Relaxed structures from a DFT study of interstitial Li in GaSb (F-43m)

They can include metastable forms and reference structures, such as a clean host or a free molecule. Learned potentials proposed many of the starting structures, and made any amorphous part.

A periodic cell (Ga27LiSb27, charge +1), relaxed in r2SCAN+rVV10:
55
Lattice="9.157 0 -9.157 0 9.157 -9.157 9.157 9.157 0" pbc="T T T"
Sb 10.664 10.69 -16.778
Sb 13.72 13.745 -16.795
Sb 16.774 16.797 -16.77
Ga 9.152 6.123 -15.259
Ga 12.182 9.164 -15.259
Sb 10.673 7.638 -13.72
Sb 7.61 10.702 -13.723
Sb 13.724 10.68 -13.724
Li 13.719 13.731 -13.735
Sb 16.793 13.743 -13.721
Sb 10.663 13.751 -13.728
Sb 13.722 16.797 -13.717
Ga 9.152 3.048 -12.182
Ga 12.2 6.118 -12.198
Ga 9.147 9.178 -12.223
Ga 15.261 9.165 -12.182
Ga 6.161 6.169 -12.142
Ga 12.155 12.182 -12.15
Sb 10.676 4.592 -10.676
Sb 13.722 7.64 -10.672
Sb 4.562 10.697 -10.679
Sb 16.78 10.69 -10.663
Sb 7.615 13.747 -10.679
Sb 13.732 13.751 -10.66
Sb 10.664 16.801 -10.66
Sb 7.657 7.684 -10.63
Sb 10.647 10.673 -10.644
Ga 12.181 3.048 -9.151
Ga 15.262 6.126 -9.151
Ga 9.137 0.006 -9.136
Ga 6.105 3.054 -9.139
Ga 3.033 6.126 -9.142
Ga 9.146 6.088 -9.141
Ga 6.062 9.174 -9.139
Ga 12.226 9.179 -9.143
Ga 9.147 12.251 -9.145
Sb 10.635 7.685 -7.653
Sb 7.614 4.591 -7.611
Sb 4.564 7.638 -7.611
Sb 7.646 10.671 -7.646
Sb 13.729 10.702 -7.606
Sb 10.682 13.746 -7.612
Ga 12.145 6.172 -6.155
Ga 6.098 0.007 -6.093
Ga 3.046 3.067 -6.085
Ga 9.142 3.053 -6.101
Ga 6.09 6.116 -6.087
Ga 9.14 9.175 -6.062
Ga 6.139 12.178 -6.14
Sb 4.567 4.595 -4.564
Sb 7.614 7.638 -4.563
Sb 10.681 10.697 -4.561
Ga 3.028 0.004 -3.026
Ga 6.087 3.068 -3.042
Ga 9.145 6.128 -3.03

A periodic cell (Ga27LiSb27, charge +1), relaxed in r2SCAN+rVV10 with forces of up to 0.24 eV/Å left:
55
Lattice="9.157 0 -9.157 0 9.157 -9.157 9.157 9.157 0" pbc="T T T"
Ga 15.273 15.257 -18.286
Sb 10.694 10.724 -16.764
Sb 13.742 13.754 -16.751
Sb 16.792 16.789 -16.745
Ga 15.288 12.231 -15.252
Ga 6.122 9.173 -15.209
Ga 12.286 9.257 -15.206
Ga 9.161 12.234 -15.221
Ga 12.223 15.279 -15.224
Ga 9.128 6.064 -15.148
Sb 10.709 7.67 -13.701
Sb 7.641 10.711 -13.702
Sb 13.792 10.734 -13.669
Sb 16.78 13.719 -13.656
Sb 10.7 13.752 -13.706
Sb 13.747 16.8 -13.699
Ga 9.198 3.057 -12.156
Ga 6.119 6.14 -12.163
Ga 12.228 6.126 -12.176
Ga 15.279 9.141 -12.173
Ga 3.077 9.176 -12.172
Ga 9.167 9.193 -12.181
Ga 6.11 12.224 -12.179
Ga 12.208 12.228 -12.173
Ga 9.16 15.257 -12.18
Sb 10.692 4.619 -10.65
Sb 7.658 7.653 -10.654
Sb 4.587 10.708 -10.652
Sb 16.778 10.71 -10.664
Sb 7.638 13.742 -10.654
Sb 13.78 13.72 -10.661
Sb 10.695 16.792 -10.66
Sb 13.75 7.647 -10.64
Sb 10.705 10.697 -10.646
Ga 9.135 0.043 -9.155
Ga 3.116 6.068 -9.163
Ga 6.127 9.183 -9.15
Ga 6.128 3.059 -9.089
Ga 12.226 3.086 -9.142
Ga 9.17 6.13 -9.114
Ga 12.226 9.169 -9.116
Ga 9.158 12.212 -9.138
Sb 7.643 4.61 -7.591
Sb 10.699 7.65 -7.594
Sb 4.61 7.658 -7.606
Sb 7.647 10.691 -7.6
Sb 13.753 10.688 -7.59
Sb 10.696 13.718 -7.588
Li 1.519 7.486 -7.549
Ga 6.115 6.118 -6.056
Ga 9.174 9.17 -6.071
Ga 3.084 3.051 -6.049
Sb 4.588 4.6 -4.54
Sb 7.651 7.646 -4.547
Sb 10.695 10.689 -4.539

A periodic cell (Ga27LiSb27, charge +1), relaxed in r2SCAN+rVV10:
55
Lattice="9.157 0 -9.157 0 9.157 -9.157 9.157 9.157 0" pbc="T T T"
Sb 10.713 10.678 -16.786
Sb 13.745 13.73 -16.791
Sb 16.785 16.761 -16.787
Sb 10.64 13.679 -13.791
Sb 13.773 16.827 -13.78
Sb 10.687 7.624 -13.73
Sb 7.63 10.677 -13.708
Sb 13.741 10.683 -13.738
Sb 16.786 13.734 -13.741
Ga 6.124 6.107 -12.209
Ga 9.17 9.145 -12.205
Ga 12.212 12.192 -12.208
Li 12.196 15.283 -12.191
Sb 10.684 4.575 -10.686
Sb 7.632 7.638 -10.677
Sb 13.731 7.622 -10.687
Sb 4.589 10.686 -10.675
Sb 10.68 10.683 -10.679
Sb 16.783 10.681 -10.712
Sb 7.639 13.73 -10.68
Sb 13.783 13.69 -10.636
Sb 10.642 16.838 -10.637
Ga 9.168 6.107 -9.17
Ga 12.205 9.143 -9.171
Ga 6.112 9.163 -9.15
Ga 9.158 12.207 -9.153
Ga 9.101 0.054 -9.103
Ga 6.155 3.001 -9.105
Ga 3.056 6.109 -9.132
Sb 7.631 4.607 -7.631
Sb 4.59 7.639 -7.627
Sb 10.678 7.634 -7.633
Sb 7.634 10.687 -7.627
Sb 13.707 10.679 -7.634
Sb 10.68 13.732 -7.631
Ga 6.151 0.049 -6.155
Ga 9.101 2.995 -6.159
Ga 3.049 3.063 -6.098
Ga 0.011 6.101 -6.096
Ga 6.097 6.109 -6.09
Ga 12.209 6.099 -6.131
Ga 3.058 9.144 -6.091
Ga 9.154 9.157 -6.108
Ga 6.107 12.207 -6.105
Sb 4.578 4.578 -4.577
Sb 7.637 7.633 -4.579
Sb 10.676 10.686 -4.588
Ga 3.054 0.033 -3.054
Ga 0.006 3.061 -3.059
Ga 3.052 6.097 -3.053
Ga 9.152 6.101 -3.054
Ga 6.093 9.141 -3.056
Ga 6.099 3.063 -3.047
Ga 3.057 3.061 -0.009
Ga 6.099 6.098 -0.015

A periodic cell (Ga27LiSb27, charge +1), relaxed in r2SCAN+rVV10 with forces of up to 0.23 eV/Å left:
55
Lattice="9.157 0 -9.157 0 9.157 -9.157 9.157 9.157 0" pbc="T T T"
Ga 12.185 12.207 -18.286
Ga 15.256 15.252 -18.301
Ga 18.306 18.3 -18.295
Sb 10.677 10.665 -16.773
Sb 13.726 13.729 -16.785
Sb 16.777 16.78 -16.78
Ga 15.237 12.196 -15.251
Ga 18.299 15.25 -15.256
Ga 15.254 18.3 -15.255
Ga 12.196 9.15 -15.23
Ga 9.169 12.183 -15.231
Ga 12.203 15.236 -15.245
Sb 10.659 7.62 -13.727
Sb 7.616 10.668 -13.727
Sb 13.727 10.673 -13.723
Sb 10.683 13.718 -13.718
Sb 16.77 13.726 -13.739
Sb 13.723 16.78 -13.735
Ga 12.201 6.12 -12.201
Ga 9.149 9.155 -12.197
Ga 15.245 9.159 -12.187
Ga 6.113 12.199 -12.198
Ga 12.204 12.188 -12.196
Ga 18.274 12.198 -12.206
Ga 9.17 15.231 -12.184
Ga 15.233 15.234 -12.212
Ga 12.184 18.273 -12.21
Sb 10.687 4.55 -10.709
Sb 7.602 7.618 -10.69
Sb 13.733 7.62 -10.67
Sb 4.516 10.708 -10.716
Sb 10.674 10.672 -10.675
Sb 16.782 10.671 -10.663
Sb 7.618 13.728 -10.67
Sb 13.723 13.718 -10.675
Sb 10.675 16.775 -10.658
Ga 9.191 6.051 -9.193
Ga 12.202 9.148 -9.157
Ga 6.018 9.206 -9.207
Ga 9.15 12.192 -9.159
Ga 15.24 12.192 -9.152
Ga 12.198 15.228 -9.149
Li 7.473 7.543 -7.695
Sb 7.63 4.545 -7.615
Sb 4.554 7.613 -7.614
Sb 10.681 7.619 -7.622
Sb 7.61 10.675 -7.629
Sb 13.726 10.666 -7.622
Sb 10.66 13.721 -7.622
Ga 9.186 9.185 -6.061
Ga 12.203 12.2 -6.12
Ga 6.078 6.049 -6.022
Sb 10.693 10.703 -4.552
Sb 4.545 4.546 -4.544
Sb 7.637 7.625 -4.538

A periodic cell (Ga27LiSb27, charge +1), relaxed in r2SCAN+rVV10 with forces of up to 0.11 eV/Å left:
55
Lattice="9.157 0 -9.157 0 9.157 -9.157 9.157 9.157 0" pbc="T T T"
Sb 10.709 10.693 -16.828
Sb 13.797 13.704 -16.788
Sb 16.827 16.803 -16.817
Sb 10.718 7.632 -13.778
Sb 7.663 10.692 -13.777
Sb 13.733 10.683 -13.787
Sb 10.706 13.737 -13.778
Sb 16.807 13.77 -13.786
Sb 13.768 16.802 -13.775
Ga 9.193 9.165 -12.265
Ga 3.084 9.151 -12.235
Ga 12.235 12.222 -12.247
Ga 9.194 15.263 -12.241
Ga 15.279 15.272 -12.241
Sb 10.65 4.534 -10.788
Sb 7.66 7.648 -10.74
Sb 13.837 7.673 -10.748
Sb 4.609 10.698 -10.734
Sb 10.715 10.682 -10.733
Sb 16.818 10.683 -10.697
Sb 7.666 13.728 -10.73
Sb 13.764 13.737 -10.726
Sb 10.716 16.784 -10.719
Ga 6.128 3.067 -9.196
Ga 9.161 6.11 -9.207
Li 12.183 6.152 -9.205
Ga 0.045 9.151 -9.195
Ga 6.121 9.156 -9.214
Ga 12.253 9.188 -9.193
Ga 9.201 12.214 -9.206
Ga 6.176 15.251 -9.18
Ga 12.239 15.257 -9.2
Sb 7.662 4.58 -7.668
Sb 4.606 7.632 -7.687
Sb 7.651 10.688 -7.703
Sb 13.778 10.695 -7.658
Sb 10.716 13.734 -7.676
Sb 10.66 7.688 -7.629
Ga 6.123 6.111 -6.162
Ga 3.077 9.146 -6.167
Ga 9.202 15.264 -6.156
Ga 6.14 0.008 -6.138
Ga 3.091 3.074 -6.147
Ga 9.184 3.057 -6.146
Ga 12.23 6.12 -6.125
Ga 9.125 9.222 -6.091
Ga 6.171 12.168 -6.106
Sb 4.614 4.594 -4.616
Sb 7.656 7.612 -4.619
Sb 10.742 10.686 -4.619
Ga 9.121 12.157 -3.159
Ga 6.135 3.06 -3.103
Ga 3.089 6.125 -3.093
Ga 6.179 9.215 -3.146
Ga 3.073 3.051 -0.05

A periodic cell (Ga64LiSb64, charge +1), relaxed in r2SCAN+rVV10:
129
Lattice="-12.2093 0 12.2093 0 12.2093 12.2093 -12.2093 12.2093 0" pbc="T T T"
Ga -0.005 0.005 0.005
Ga -3.045 3.044 0.006
Ga -6.092 6.093 0.004
Ga -9.168 9.168 0.005
Ga -3.045 0.004 3.045
Ga -0.005 3.044 3.045
Ga -6.098 3.052 3.052
Ga -9.155 6.105 3.051
Ga -3.052 6.097 3.052
Ga -12.209 9.162 3.052
Ga -6.105 9.155 3.051
Ga -9.162 12.208 3.051
Sb -4.579 4.579 4.58
Sb -7.63 7.63 4.575
Sb -10.68 10.68 4.579
Sb -13.735 13.734 4.577
Ga -6.093 0.002 6.093
Ga -9.155 3.051 6.105
Ga -3.052 3.052 6.098
Ga -12.209 6.104 6.106
Ga -6.105 6.105 6.105
Ga -0.004 6.093 6.092
Ga -15.255 9.169 6.091
Ga -9.155 9.155 6.105
Ga -3.051 9.155 6.105
Ga -12.208 12.209 6.096
Ga -6.105 12.209 6.104
Ga -9.169 15.255 6.091
Sb -7.63 4.575 7.629
Sb -10.684 7.63 7.63
Sb -4.575 7.63 7.629
Sb -13.731 10.683 7.626
Sb -7.629 10.684 7.629
Sb -16.787 13.736 7.626
Sb -10.683 13.732 7.627
Sb -13.736 16.787 7.627
Ga -15.249 12.221 9.143
Ga -12.22 15.25 9.144
Ga -9.17 0.003 9.169
Ga -12.208 3.052 9.162
Ga -6.105 3.051 9.155
Ga -15.255 6.091 9.169
Ga -9.155 6.105 9.155
Ga -3.051 6.106 9.155
Ga -18.259 9.208 9.207
Ga -12.209 9.155 9.155
Ga -6.105 9.155 9.155
Ga -0.004 9.169 9.168
Ga -9.155 12.209 9.155
Ga -3.052 12.209 9.162
Ga -6.091 15.256 9.169
Ga -9.205 18.265 9.206
Sb -10.679 4.578 10.68
Sb -13.732 7.626 10.684
Sb -7.63 7.63 10.684
Sb -16.753 10.718 10.716
Sb -10.679 10.679 10.678
Sb -4.579 10.68 10.68
Sb -19.843 13.736 10.681
Sb -13.735 13.734 10.687
Sb -7.627 13.733 10.683
Sb -16.79 16.791 10.677
Sb -10.715 16.756 10.714
Sb -13.736 19.843 10.682
Ga -9.162 3.051 12.208
Ga -12.208 6.096 12.208
Ga -6.106 6.104 12.208
Ga -15.25 9.145 12.22
Ga -9.156 9.155 12.208
Ga -3.052 9.162 12.208
Ga -18.327 12.221 12.221
Ga -12.204 12.204 12.204
Ga -6.097 12.209 12.207
Ga -15.265 15.266 12.204
Ga -9.144 15.251 12.219
Ga -12.22 18.328 12.22
Sb -13.735 4.576 13.735
Sb -16.786 7.627 13.736
Sb -10.684 7.627 13.731
Sb -19.842 10.682 13.736
Sb -13.735 10.688 13.734
Sb -7.627 10.683 13.731
Sb -22.891 13.734 13.734
Sb -16.78 13.734 13.733
Sb -10.687 13.734 13.734
Sb -4.577 13.734 13.735
Sb -19.842 16.785 13.732
Sb -13.733 16.781 13.734
Sb -7.626 16.787 13.735
Sb -16.788 19.842 13.732
Sb -10.683 19.843 13.737
Sb -13.733 22.89 13.733
Ga -12.221 9.145 15.249
Ga -9.142 12.221 15.249
Ga -18.325 15.249 15.249
Ga -15.248 18.327 15.248
Ga -9.17 6.091 15.254
Ga -6.091 9.17 15.255
Ga -15.265 12.204 15.266
Ga -12.204 15.266 15.265
Sb -13.736 7.627 16.786
Sb -16.79 10.678 16.79
Sb -10.717 10.718 16.752
Sb -19.842 13.733 16.786
Sb -13.734 13.734 16.781
Sb -7.626 13.736 16.787
Sb -22.899 16.78 16.781
Sb -16.752 16.755 16.752
Sb -10.678 16.791 16.79
Sb -19.84 19.839 16.77
Sb -13.732 19.841 16.787
Sb -16.78 22.899 16.78
Ga -9.207 9.21 18.258
Ga -12.22 12.221 18.327
Ga -15.25 15.25 18.325
Ga -18.261 18.264 18.26
Sb -13.737 10.682 19.842
Sb -16.786 13.733 19.842
Sb -10.682 13.737 19.843
Sb -19.839 16.774 19.837
Sb -13.733 16.786 19.842
Sb -22.902 19.842 19.837
Li -19.844 19.824 19.829
Sb -16.772 19.839 19.839
Sb -19.841 22.902 19.841
Sb -13.734 13.734 22.891
Sb -16.78 16.78 22.899
Sb -19.838 19.842 22.903
Sb -22.898 22.897 22.899

A periodic cell (Ga27LiSb27, charge +1), relaxed in r2SCAN+rVV10:
55
Lattice="9.157 0 -9.157 0 9.157 -9.157 9.157 9.157 0" pbc="T T T"
Sb 10.739 10.642 -16.76
Sb 13.751 13.739 -16.784
Sb 16.798 16.783 -16.784
Ga 6.117 9.148 -15.261
Ga 9.174 12.208 -15.251
Ga 12.231 15.261 -15.254
Sb 10.668 7.632 -13.751
Sb 7.639 10.68 -13.746
Sb 13.747 10.714 -13.746
Sb 10.701 13.738 -13.736
Sb 16.798 13.743 -13.739
Sb 13.75 16.791 -13.733
Ga 6.116 6.107 -12.213
Ga 3.067 9.154 -12.21
Ga 9.167 9.168 -12.211
Ga 6.13 12.209 -12.211
Ga 12.216 12.212 -12.202
Ga 9.174 15.245 -12.197
Sb 10.746 4.625 -10.727
Sb 7.64 7.635 -10.697
Sb 13.757 7.626 -10.657
Sb 16.749 10.627 -10.74
Sb 4.596 10.681 -10.698
Sb 10.7 10.676 -10.687
Sb 7.652 13.721 -10.679
Sb 13.749 13.74 -10.689
Sb 10.7 16.786 -10.689
Li 9.154 3.124 -9.196
Ga 9.178 6.143 -9.155
Ga 6.125 9.168 -9.168
Ga 12.224 9.167 -9.155
Ga 3.091 12.21 -9.161
Ga 9.174 12.191 -9.161
Ga 15.259 12.208 -9.163
Ga 6.133 15.245 -9.155
Ga 12.208 15.247 -9.162
Ga 9.161 18.293 -9.165
Sb 4.586 7.631 -7.667
Sb 7.604 4.629 -7.59
Sb 10.714 7.635 -7.621
Sb 7.649 10.677 -7.634
Sb 13.757 10.678 -7.626
Sb 10.695 13.719 -7.638
Ga 6.067 6.165 -6.06
Ga 3.112 9.114 -6.068
Ga 9.181 9.166 -6.112
Ga 6.134 12.212 -6.12
Ga 12.222 12.204 -6.115
Ga 9.172 15.243 -6.123
Sb 4.593 4.561 -4.584
Sb 7.677 7.627 -4.577
Sb 10.707 10.681 -4.579
Ga 3.115 6.165 -3.109
Ga 6.062 9.104 -3.115
Ga 9.168 12.208 -3.077

A periodic cell (Ga27LiSb27, charge +1), relaxed in r2SCAN+rVV10 with forces of up to 0.26 eV/Å left:
55
Lattice="9.157 0 -9.157 0 9.157 -9.157 9.157 9.157 0" pbc="T T T"
Sb 10.641 10.697 -16.78
Sb 13.702 13.749 -16.771
Sb 16.752 16.805 -16.779
Ga 18.263 15.265 -15.252
Ga 12.173 9.182 -15.247
Ga 15.22 12.217 -15.245
Sb 10.629 7.655 -13.745
Sb 7.623 10.654 -13.68
Sb 13.698 10.699 -13.721
Sb 16.745 13.747 -13.727
Sb 10.643 13.761 -13.715
Sb 13.694 16.799 -13.714
Ga 15.224 9.175 -12.199
Ga 12.184 12.233 -12.204
Ga 18.264 12.223 -12.199
Ga 15.227 15.265 -12.202
Ga 12.115 6.199 -12.131
Ga 9.167 9.141 -12.142
Sb 10.647 4.581 -10.673
Sb 7.568 7.655 -10.672
Sb 4.519 10.696 -10.67
Sb 10.652 10.733 -10.665
Sb 16.753 10.692 -10.67
Sb 7.593 13.751 -10.669
Sb 13.693 13.765 -10.67
Sb 10.637 16.804 -10.672
Sb 13.718 7.663 -10.645
Ga 9.181 6.188 -9.194
Ga 12.139 9.156 -9.164
Ga 15.225 12.224 -9.168
Ga 12.176 3.069 -9.131
Ga 15.229 6.107 -9.131
Ga 6.057 9.183 -9.137
Ga 18.277 9.167 -9.144
Ga 9.105 12.221 -9.133
Ga 12.161 15.277 -9.147
Sb 7.643 4.642 -7.679
Sb 4.526 7.652 -7.628
Sb 10.656 7.656 -7.586
Sb 7.585 10.697 -7.613
Sb 13.673 10.678 -7.635
Sb 10.638 13.755 -7.623
Ga 9.14 3.067 -6.088
Ga 6.061 6.143 -6.1
Ga 12.185 6.107 -6.084
Ga 15.223 9.143 -6.089
Ga 9.107 9.178 -6.084
Ga 12.143 12.227 -6.078
Li 6.139 3.257 -6.026
Sb 7.593 7.646 -4.563
Sb 10.639 10.695 -4.552
Sb 4.476 4.667 -4.509
Ga 6.05 3.065 -3.013
Ga 9.114 6.119 -3.034
Ga 12.165 9.161 -3.038

A periodic cell (Ga27LiSb27, charge +1), relaxed in HSE06:
55
Lattice="9.157 0 -9.157 0 9.157 -9.157 9.157 9.157 0" pbc="T T T"
Sb 10.664 10.69 -16.778
Sb 13.72 13.745 -16.795
Sb 16.774 16.797 -16.77
Ga 9.152 6.123 -15.259
Ga 12.182 9.164 -15.259
Sb 10.673 7.638 -13.72
Sb 7.61 10.702 -13.723
Sb 13.724 10.68 -13.724
Li 13.719 13.731 -13.735
Sb 16.793 13.743 -13.721
Sb 10.663 13.751 -13.728
Sb 13.722 16.797 -13.717
Ga 9.152 3.048 -12.182
Ga 12.2 6.118 -12.198
Ga 9.147 9.178 -12.223
Ga 15.261 9.165 -12.182
Ga 6.161 6.169 -12.142
Ga 12.155 12.182 -12.15
Sb 10.676 4.592 -10.676
Sb 13.722 7.64 -10.672
Sb 4.562 10.697 -10.679
Sb 16.78 10.69 -10.663
Sb 7.615 13.747 -10.679
Sb 13.732 13.751 -10.66
Sb 10.664 16.801 -10.66
Sb 7.657 7.684 -10.63
Sb 10.647 10.673 -10.644
Ga 12.181 3.048 -9.151
Ga 15.262 6.126 -9.151
Ga 9.137 0.006 -9.136
Ga 6.105 3.054 -9.139
Ga 3.033 6.126 -9.142
Ga 9.146 6.088 -9.141
Ga 6.062 9.174 -9.139
Ga 12.226 9.179 -9.143
Ga 9.147 12.251 -9.145
Sb 10.635 7.685 -7.653
Sb 7.614 4.591 -7.611
Sb 4.564 7.638 -7.611
Sb 7.646 10.671 -7.646
Sb 13.729 10.702 -7.606
Sb 10.682 13.746 -7.612
Ga 12.145 6.172 -6.155
Ga 6.098 0.007 -6.093
Ga 3.046 3.067 -6.085
Ga 9.142 3.053 -6.101
Ga 6.09 6.116 -6.087
Ga 9.14 9.175 -6.062
Ga 6.139 12.178 -6.14
Sb 4.567 4.595 -4.564
Sb 7.614 7.638 -4.563
Sb 10.681 10.697 -4.561
Ga 3.028 0.004 -3.026
Ga 6.087 3.068 -3.042
Ga 9.145 6.128 -3.03

A periodic cell (Ga27LiSb27, net moment 1 μB), relaxed in HSE06:
55
Lattice="9.157 0 -9.157 0 9.157 -9.157 9.157 9.157 0" pbc="T T T"
Sb 10.666 10.693 -16.776
Sb 13.726 13.749 -16.788
Sb 16.78 16.801 -16.771
Ga 9.148 6.118 -15.262
Ga 12.183 9.163 -15.26
Sb 10.675 7.64 -13.72
Sb 7.614 10.703 -13.72
Sb 13.729 10.684 -13.72
Li 13.716 13.729 -13.734
Sb 16.792 13.748 -13.72
Sb 10.666 13.752 -13.72
Sb 13.726 16.806 -13.718
Ga 9.146 3.051 -12.188
Ga 12.197 6.117 -12.2
Ga 9.144 9.171 -12.223
Ga 15.259 9.165 -12.185
Ga 12.149 12.171 -12.152
Ga 6.147 6.164 -12.149
Sb 10.678 4.593 -10.673
Sb 13.726 7.641 -10.67
Sb 4.564 10.7 -10.676
Sb 16.782 10.694 -10.662
Sb 7.618 13.749 -10.674
Sb 13.73 13.752 -10.66
Sb 10.669 16.803 -10.659
Sb 7.653 7.68 -10.634
Sb 10.646 10.67 -10.636
Ga 12.182 3.05 -9.151
Ga 15.26 6.124 -9.152
Ga 9.137 0.006 -9.143
Ga 6.099 3.055 -9.143
Ga 3.029 6.119 -9.146
Ga 9.143 6.09 -9.145
Ga 6.062 9.171 -9.143
Ga 12.225 9.176 -9.143
Ga 9.145 12.245 -9.144
Sb 7.616 4.592 -7.608
Sb 4.566 7.639 -7.612
Sb 10.64 7.684 -7.647
Sb 7.652 10.669 -7.643
Sb 13.732 10.704 -7.604
Sb 10.684 13.748 -7.608
Ga 12.143 6.168 -6.152
Ga 6.098 0.008 -6.1
Ga 3.043 3.067 -6.087
Ga 9.14 3.054 -6.101
Ga 6.089 6.117 -6.09
Ga 9.142 9.175 -6.063
Ga 6.137 12.172 -6.144
Sb 4.569 4.596 -4.562
Sb 7.619 7.64 -4.559
Sb 10.684 10.702 -4.557
Ga 3.026 0.004 -3.031
Ga 6.086 3.067 -3.043
Ga 9.142 6.125 -3.03

A periodic cell (Ga27LiSb27, charge +1), relaxed in DD-RSH-CAM:
55
Lattice="9.157 0 -9.157 0 9.157 -9.157 9.157 9.157 0" pbc="T T T"
Sb 10.664 10.69 -16.778
Sb 13.72 13.745 -16.795
Sb 16.774 16.797 -16.77
Ga 9.152 6.123 -15.259
Ga 12.182 9.164 -15.259
Sb 10.673 7.638 -13.72
Sb 7.61 10.702 -13.723
Sb 13.724 10.68 -13.724
Li 13.719 13.731 -13.735
Sb 16.793 13.743 -13.721
Sb 10.663 13.751 -13.728
Sb 13.722 16.797 -13.717
Ga 9.152 3.048 -12.182
Ga 12.2 6.118 -12.198
Ga 9.147 9.178 -12.223
Ga 15.261 9.165 -12.182
Ga 6.161 6.169 -12.142
Ga 12.155 12.182 -12.15
Sb 10.676 4.592 -10.676
Sb 13.722 7.64 -10.672
Sb 4.562 10.697 -10.679
Sb 16.78 10.69 -10.663
Sb 7.615 13.747 -10.679
Sb 13.732 13.751 -10.66
Sb 10.664 16.801 -10.66
Sb 7.657 7.684 -10.63
Sb 10.647 10.673 -10.644
Ga 12.181 3.048 -9.151
Ga 15.262 6.126 -9.151
Ga 9.137 0.006 -9.136
Ga 6.105 3.054 -9.139
Ga 3.033 6.126 -9.142
Ga 9.146 6.088 -9.141
Ga 6.062 9.174 -9.139
Ga 12.226 9.179 -9.143
Ga 9.147 12.251 -9.145
Sb 10.635 7.685 -7.653
Sb 7.614 4.591 -7.611
Sb 4.564 7.638 -7.611
Sb 7.646 10.671 -7.646
Sb 13.729 10.702 -7.606
Sb 10.682 13.746 -7.612
Ga 12.145 6.172 -6.155
Ga 6.098 0.007 -6.093
Ga 3.046 3.067 -6.085
Ga 9.142 3.053 -6.101
Ga 6.09 6.116 -6.087
Ga 9.14 9.175 -6.062
Ga 6.139 12.178 -6.14
Sb 4.567 4.595 -4.564
Sb 7.614 7.638 -4.563
Sb 10.681 10.697 -4.561
Ga 3.028 0.004 -3.026
Ga 6.087 3.068 -3.042
Ga 9.145 6.128 -3.03

A periodic cell (Ga27LiSb27, net moment 1 μB), relaxed in DD-RSH-CAM:
55
Lattice="9.157 0 -9.157 0 9.157 -9.157 9.157 9.157 0" pbc="T T T"
Sb 10.667 10.696 -16.775
Sb 13.725 13.751 -16.778
Sb 16.781 16.802 -16.772
Ga 9.146 6.112 -15.259
Ga 12.188 9.164 -15.257
Sb 10.673 7.643 -13.725
Sb 7.615 10.702 -13.721
Sb 13.726 10.697 -13.721
Li 13.716 13.73 -13.733
Sb 16.784 13.75 -13.721
Sb 10.671 13.754 -13.719
Sb 13.727 16.804 -13.718
Ga 9.145 3.054 -12.192
Ga 12.196 6.118 -12.2
Ga 9.146 9.167 -12.22
Ga 15.258 9.171 -12.187
Ga 6.146 6.16 -12.148
Ga 12.147 12.166 -12.147
Sb 10.677 4.591 -10.673
Sb 13.727 7.642 -10.672
Sb 4.565 10.701 -10.674
Sb 16.781 10.697 -10.663
Sb 7.617 13.751 -10.671
Sb 13.728 13.753 -10.665
Sb 10.67 16.804 -10.66
Sb 7.651 7.678 -10.637
Sb 10.643 10.671 -10.635
Ga 9.14 0.006 -9.143
Ga 6.097 3.057 -9.143
Ga 12.187 3.052 -9.146
Ga 3.031 6.112 -9.145
Ga 9.143 6.091 -9.146
Ga 15.259 6.122 -9.146
Ga 6.066 9.166 -9.143
Ga 12.223 9.174 -9.144
Ga 9.146 12.239 -9.143
Sb 7.617 4.593 -7.61
Sb 4.563 7.643 -7.615
Sb 10.639 7.684 -7.65
Sb 7.654 10.67 -7.648
Sb 13.73 10.702 -7.607
Sb 10.68 13.75 -7.611
Ga 12.141 6.171 -6.15
Ga 6.099 0.005 -6.098
Ga 3.043 3.067 -6.088
Ga 9.143 3.055 -6.098
Ga 6.088 6.119 -6.091
Ga 9.143 9.174 -6.065
Ga 6.141 12.165 -6.145
Sb 4.569 4.596 -4.562
Sb 7.617 7.642 -4.56
Sb 10.682 10.701 -4.559
Ga 3.03 0.003 -3.031
Ga 6.089 3.065 -3.04
Ga 9.144 6.122 -3.029
